HgTeSe$_2$, substitutional As on the Se site in a sheet, 1 in every 24 substituted by HLE17 => M$_{tot}$ per cell 1 μ_B, largest on-site spin moment 0.117 μ_B
Fe3InSnPb in Amm2 by PBEsol => volume per atom 17.8 Å3/atom
SnGe$_{13}$ in P1, no. 1, substitutional Ga on the Ge site (site 12 of 13), 1 in every 26 substituted by PBEsol => energy of substitution 0.08 eV
Rb$_2$TlBr$_3$ in Immm, no. 71, (010) slab, 10.1-Å-thick slab by PBEsol => IP 5.43 eV
tetragonal ReRa2AgS5O in I4mm, tetragonal by SCAN => density of states within about 0.4 eV of the Fermi energy 0.619 states/eV per atom
V2MnCo9 in P4/mmm by PBEsol => B$_0$ 268 GPa
BaLa$_2$Se$_3$ in P$\bar{3}$m1, no. 164 by PBEsol => B$_0$ 63 GPa
1T-SiTe2 in P-3m1, Ru substituting for Si, 1 in 9 by HSE06 => density of states within about 0.4 eV of the Fermi energy 0.374 states/eV per atom
HgSbTeI in Cm, no. 8, (010) slab, 10.6-Å-thick slab by HSE06 => mean NN distance 2.769 Å, film thickness t from the outermost nuclear positions 8.918 Å, shortest interatomic contact 2.661 Å
Pb2SeTe in I41/amd by HISS+SOC => calculated E$_g$^dir 0.172 eV [experiment: PbSe0.5Te0.5 (alloy, Fm-3m): band gap 0.3 eV (300 K, optical gap)]
Ba2BiTaO6 in C2/m, Sr substituting for Ba, 1 in 8 by LDA (remark: doubtful: it includes the strain energy of another functional's geometry) => energy of substitution 0.30 eV
CuSe$_2$Cl in P2$_1$/c, no. 14, ultrathin sheet, 5-layer by PET-OMat-S+D3(BJ) (machine-learned potential) => energy of cleavage 0.38 J/m²
BiSb$_2$GaSe$_6$, neutral Sb vacancy (5-fold site) in a sheet, 20-atom supercell by HSEsol => calculated HOMO-LUMO gap 0.784 eV, M$_{tot}$ per cell 1 μ_B, largest on-site spin moment 0.311 μ_B
CaPtSiGe$_2$ in I4mm, no. 107, substitutional Sc on the Ca site, 1 in every 5 substituted by r2SCAN => lattice parameter a 4.360 Å, lattice parameter c 9.876 Å, avg. dopant–NN distance (18 neighbors) 3.349 Å, ΔV/V (per-atom volumes) -1.143 %
BaPt$_2$In in P6$_3$/mmc, no. 194, (10$\bar{1}$0) slab, 12.0-Å-thick slab by HSE06 => density of states within about 0.2 eV of the Fermi energy 0.475 states/eV per atom
Ga$_3$P$_2$As in Pm, no. 6, substitutional Te on the As site (site 1 of 2), x_Te = 25% by HSE06 => calculated largest energy gap near the Fermi level 1.768 eV, calculated HOMO-LUMO gap 0.000 eV
NaAg$_3$ZrSeS$_3$ in R3m, no. 160 by HSE06 => mass per unit volume 4.279 g/cc, mean NN distance 2.545 Å, lattice parameter a 8.788 Å, lattice parameter c 10.67 Å, mean Se–neighbor distance (5 nearest neighbors) 2.723 Å, mean S–neighbor distance (5 nearest neighbors) 2.619 Å
Nb$_2$Co$_3$Ag in Ama2, no. 40 by PET-OMat-S (machine-learned potential) (remark: without LO-TO splitting) => maximum zone-center phonon frequency (no LO-TO splitting) 327 cm-1
Ca$_2$Ni$_3$GaGe$_4$ in P$\bar{4}$m2, no. 115, neutral Ni-on-Ge antisite defect (site 2 of 3), pure-element reservoirs, 30-atom supercell by r2SCAN+rVV10 => formation enthalpy 0.91 eV
Ir$_2$Ni$_5$Ga in Fmmm, no. 69 by SevenNet-l3i5 (machine-learned potential) => lowest ω$_{opt}$(Γ) (< 0 if imaginary) 82.13 cm-1
Fe$_2$GeO$_5$ in Cmcm, no. 63, (001) slab, 4.7-Å-thick slab by r2SCAN => work function 5.71 eV
Sr2CaAg3 in P-3m1, (10-10) surface, 4.6 Å film by r2SCAN => work function 2.46 eV
Ga$_3$B$_5$N$_4$As$_4$ in Cm, no. 8 by r2SCAN => lattice parameter a 20.83 Å, unit-cell parameter b 2.973 Å, lattice parameter c 6.549 Å
SrCo$_2$GeP in I4mm, no. 107, (100) slab, 7.5-Å-thick slab by HLE17 => work function 4.42 eV
Na$_3$NbSe$_4$ in I$\bar{4}$3m, no. 217, (001) slab, 18.4-Å-thick slab by AM05 => IP 5.60 eV
Li$_7$TaO$_6$ in R3, no. 146, substitutional S on the O site (6-fold site), 1 in every 24 substituted by SCAN+rVV10 (remark: doubtful: it includes the strain energy of another functional's geometry) => energy of substitution 3.50 eV
CaSn$_2$O$_3$ in Pnma, no. 62 by LDA (remark: doubtful: it includes the strain energy of another functional's geometry) => enthalpy of formation -2.16 eV per atom
ScAuSnS$_2$Se in Cmcm, no. 63, (010) slab, 7.0-Å-thick slab by HSE06 => calculated E$_g$^dir 2.788 eV
Ga$_2$TeSe$_4$ in I4/m, no. 87 by r2SCAN => enthalpy of formation -0.51 eV per atom
Cu2CdSiSe4 in Pmn21 by PBEsol+U => calculated largest energy gap near the Fermi level 0.901 eV, calculated HOMO-LUMO gap 0.901 eV
HfZrSe$_4$ in P2/m, no. 10 by r2SCAN+D3(BJ) => B$_0$ 34 GPa
HfTi$_3$N in Amm2, no. 38 by RPA@r2SCAN => enthalpy of formation -0.73 eV per atom